Formula & Space group & Theory & Result & observed \\
\hline
Ge5C3 & P-43m, #215 & PW91 & G_VRH 91.41 GPa; modulus of elasticity (Hill average) 212.8 GPa; maximum phonon frequency at Γ (simulation cell) 587.1 cm^-1; Hill-averaged Poisson ratio 0.164; Vickers hardness (empirical model) 13.80 GPa; polycrystalline longitudinal sound velocity 6.440 km/s & - \\
InAlO3 & R32, #155 & SevenNet-l3i5 (machine-learned potential) & G_VRH 83.71 GPa; modulus of elasticity (Hill average) 218.8 GPa; C11 333.4 GPa; C12 165.8 GPa; C13 111.8 GPa; C33 277.1 GPa & - \\
HfTaC2 & P4/mmm, #123 & PET-OMat-S (machine-learned potential) & G_VRH 193.1 GPa; modulus of elasticity (Hill average) 468.2 GPa; C11 515.8 GPa; C12 181.9 GPa; C13 111.8 GPa; C33 598.1 GPa & HfTaC2 (alloy, Fm-3m): Young's modulus 523.8 GPa \\
CoPt3Ni2 & P4/mmm & EAM (force field) & G_VRH 59.73 GPa; modulus of elasticity (Hill average) 164.3 GPa; C11 315.0 GPa; C12 158.1 GPa; C13 200.0 GPa; C33 244.0 GPa & - \\
Zn4Te3Se & P-43m, #215 & SevenNet-0 (machine-learned potential) & G_VRH 15.04 GPa; modulus of elasticity (Hill average) 40.50 GPa; maximum phonon frequency at Γ (simulation cell) 162.8 cm^-1; energy of mixing ΔE_mix (reference states: ZnTe and ZnSe, both in space group F-43m) 15.20 meV/atom & - \\
zinc oxide (ZnO) & F-43m, #216 & GGA-PBE & G_VRH 40.97 GPa; modulus of elasticity (Hill average) 111.2 GPa; C11 156.4 GPa; C12 115.4 GPa; C44 64.92 GPa & ZnO (P63mc): shear modulus 45.5 GPa (298 K, isotropic average from single-crystal elastic constants), Young's modulus 123.5 GPa (polycrystal, 298 K) \\
MnFeCo & P3m1, #156 & MEAM (force field) & G_VRH 55.66 GPa; modulus of elasticity (Hill average) 151.0 GPa; C11 264.6 GPa; C12 132.7 GPa; C13 122.1 GPa; C33 293.2 GPa & - \\
SnGe3O8 & C2, #5 & GGA-PBEsol & G_VRH 17.09 GPa; modulus of elasticity (Hill average) 36.19 GPa & - \\
LiNbO3-type lithium tantalate & - & DFT-LDA & G_VRH 94.89 GPa; modulus of elasticity (Hill average) 232.4 GPa; C11 249.2 GPa; C12 59.62 GPa; C13 93.36 GPa; C33 284.6 GPa & shear modulus 92.02 GPa (trigonal, 298 K, Hill average of measured adiabatic single-crystal elastic constants), Young's modulus 200 GPa (approximate value), C11 229.8 GPa (single crystal), C12 47 GPa (single crystal, 298 K), C13 80 GPa (trigonal, single crystal, constant electric field), C33 276 GPa (298 K) \\
Pt2Co3Ni3 & C2/m, #12 & MACE-MPA-0 (machine-learned potential) & G_VRH 109.3 GPa; modulus of elasticity (Hill average) 281.4 GPa; maximum phonon frequency at Γ (simulation cell) 259.6 cm^-1; energy of mixing ΔE_mix (reference states: PtNi3 and PtCo3, both in space group Cmmm) 3.155 meV/atom; Hill-averaged Poisson ratio 0.287; polycrystalline longitudinal sound velocity 5.422 km/s & - \\
Y2PBr2Cl & P4/mmm, #123 & MACE-MPA-0 (machine-learned potential) & G_VRH 25.65 GPa; modulus of elasticity (Hill average) 65.47 GPa; C11 109.5 GPa; C12 30.74 GPa; C13 -0.31 GPa; C33 160.1 GPa & - \\
BaSr3 & Fm-3m & PET-OMAD-S (machine-learned potential) & G_VRH 6.31 GPa; modulus of elasticity (Hill average) 15.74 GPa; enthalpy of mixing ΔH_mix with respect to pure Im-3m strontium and Im-3m barium 0.795 meV/atom; Hill-averaged Poisson ratio 0.247 & - \\
Al5GaPN5 & Cm, #8 & SevenNet-l3i5 (machine-learned potential) & G_VRH 76.18 GPa; modulus of elasticity (Hill average) 197.2 GPa; maximum phonon frequency at Γ (simulation cell) 669.0 cm^-1; energy of mixing ΔE_mix (reference states: Ga6PN5 and Al6PN5, both in space group Cm) -1.675 meV/atom; Hill-averaged Poisson ratio 0.294; Vickers hardness (empirical model) 11.50 GPa & - \\
Y2TaNbO8 & C2, #5 & MACE-MPA-0+D3(BJ) (machine-learned potential) & G_VRH 68.31 GPa; modulus of elasticity (Hill average) 178.0 GPa; maximum phonon frequency at Γ (simulation cell) 783.9 cm^-1; energy of mixing ΔE_mix (reference states: YNbO4 and YTaO4, both in space group C2/c) 0.465 meV/atom; Hill-averaged Poisson ratio 0.303; polycrystalline longitudinal sound velocity 6.138 km/s & - \\
CuInSTe & I212121, #24 & GGA-PBE & G_VRH 20.90 GPa; modulus of elasticity (Hill average) 55.28 GPa & - \\
Cr4Fe3RuN2 & I4/mmm & MACE-MPA-0 (machine-learned potential) & G_VRH 120.0 GPa; modulus of elasticity (Hill average) 301.4 GPa; maximum phonon frequency at Γ (simulation cell) 605.5 cm^-1; Hill-averaged Poisson ratio 0.256; polycrystalline longitudinal sound velocity 6.779 km/s; aggregate shear-wave velocity VS 3.885 km/s & - \\
cubic CaTiO3 & Pm-3m & DFT-LDA & G_VRH 117.2 GPa; modulus of elasticity (Hill average) 295.6 GPa; C11 402.3 GPa; C12 108.1 GPa; C44 100.6 GPa & CaTiO3 (perovskite, Pnma): shear modulus 104 GPa \\
KLaTi2O6 & Fm-3m, #225 & GGA-PBE & G_VRH 104.4 GPa; modulus of elasticity (Hill average) 261.5 GPa; C11 319.4 GPa; C12 104.8 GPa; C44 102.5 GPa; Hill-averaged Poisson ratio 0.253 & - \\
K8SbP5 & Amm2, #38 & PET-MAD-S 1.6 (machine-learned potential) & G_VRH 11.89 GPa; modulus of elasticity (Hill average) 29.81 GPa; maximum phonon frequency at Γ (simulation cell) 451.8 cm^-1; energy of mixing ΔE_mix (reference states: K4Sb3 and K4P3, both in space group Cmcm) 21.65 meV/atom; Hill-averaged Poisson ratio 0.253; polycrystalline longitudinal sound velocity 4.021 km/s & - \\
Sn5S7Se3 & Cm, #8 & PET-OMAD-S+D3(BJ) (machine-learned potential) & G_VRH 24.04 GPa; modulus of elasticity (Hill average) 60.87 GPa; Hill-averaged Poisson ratio 0.266 & - \\
W2GeSi3 & Amm2, #38 & PET-OMat-S (machine-learned potential) & G_VRH 147.1 GPa; modulus of elasticity (Hill average) 355.2 GPa & - \\
lanthanum zirconate (La2Zr2O7) & Fd-3m, #227 & SevenNet-l3i5 (machine-learned potential) & G_VRH 79.52 GPa; modulus of elasticity (Hill average) 204.1 GPa; C11 261.8 GPa; C12 104.3 GPa; C44 80.02 GPa & shear modulus 94.2 GPa (pyrochlore, ceramic, 298 K, fully dense value, ultrasonic pulse-echo), Young's modulus 204.6 GPa (polycrystal, 98.75% dense, ultrasonic reflection) \\
HgZn3S2Se2 & Cm, #8 & PET-OMAD-S (machine-learned potential) & G_VRH 25.05 GPa; modulus of elasticity (Hill average) 66.53 GPa; Hill-averaged Poisson ratio 0.328 & - \\
Ta2NbSi6 & C222, #21 & PET-OMat-S (machine-learned potential) & G_VRH 129.0 GPa; modulus of elasticity (Hill average) 311.9 GPa; maximum phonon frequency at Γ (simulation cell) 395.0 cm^-1; energy of mixing ΔE_mix (reference states: TaSi2 and NbSi2, both in space group P6222) -2.955 meV/atom & - \\